DFT results

In experiments on LiTaO3 (R3c), the formation enthalpy is -1416 kJ/mol (rhombohedral, powder, 298 K, oxide melt solution calorimetry with thermochemical cycle).
Q: What does HSE06 hybrid DFT give for ferroelectric lithium tantalate (space group #161)?
A: The ΔEf is -2.80 eV/atom.

Task: estimate the r2SCAN meta-GGA result for caesium tantalate (space group #51) (remark: without LO-TO splitting).
Answer: ω_max(Γ) 942 1/cm

Measurements on VO(PO4) (Pnma) find a volume of 11.87 Å³/atom (diffraction).
Q: What does r²SCAN+rVV10 give for vanadium oxyphosphate (space group #85)?
A: The volume is 10.9 Å³/atom.

Task: estimate the optB86b-vdW result for ordered ZrTe0.5Se0.5 (space group #187).
Answer: volume 21.8 Å³/atom

Task: estimate the HSE06 hybrid DFT result for O6 Se2 Ti1 (space group #205).
Answer: ΔEf -1.56 eV/atom

Task: estimate the HSE06 hybrid DFT result for Ge1 Li2 N2 (space group #122).
Answer: calculated min. direct gap 4.41 eV

Q: What does r2SCAN meta-GGA give for Ir2GaGe3 (iridium gallium germanide) (space group #115)?
A: The net magnetization is 0.00 μB/atom.

Q: What does r2SCAN meta-GGA give for Na2CdSnO4 (sodium cadmium tin oxide) (space group #10)?
A: The net magnetization is 0.00 μB/atom.